First-principles data

AgCrTe2 in P-3m1, (11-20) surface, 6.3 Å film
functional: HSE06
magnetic moment per atom: 0.8 μ_B/atom

MoRu in Pm-3m
functional: RPBE
magnetic moment per atom: 0.4 μ_B/atom

LiGdSe<sub>2</sub> in R-3m
functional: PBEsol
magnetic moment per atom: 1.8 μ_B/atom

L10 PtFe in P4/mmm
functional: PBEsol
magnetic moment per atom: 1.6 μ_B/atom
experiment: net moment = 1.7 μB/atom

CdO, (10-10) film, about 12 Å thick, with Cu for the outermost Cd
functional: LDA
magnetic moment per atom: 0.1 μ_B/atom

CoCu<sub>2</sub> (311) surface in Fm-3m, 8.2 Å thick
functional: PBEsol
magnetic moment per atom: 0.6 μ_B/atom

MnFeP2 in Pmn21
functional: PBE
magnetic moment per atom: 0.2 μ_B/atom

Fe<sub>2</sub>Si in I4/mmm
functional: LDA
magnetic moment per atom: 0.7 μ_B/atom

Ti<sub>2</sub>AlGaO<sub>6</sub> in R3
functional: AM05
magnetic moment per atom: 0.2 μ_B/atom

HfVS<sub>4</sub> in P2/m
functional: optB88-vdW
magnetic moment per atom: 0.2 μ_B/atom

Mo<sub>8</sub>MnCoPt<sub>2</sub>Ni<sub>4</sub> in I4/mmm
functional: BLYP
magnetic moment per atom: 0.1 μ_B/atom

MgCuO₃ in R3̄, No. 148
functional: r2SCAN+D3(BJ)
magnetic moment per atom: 0.2 μ_B/atom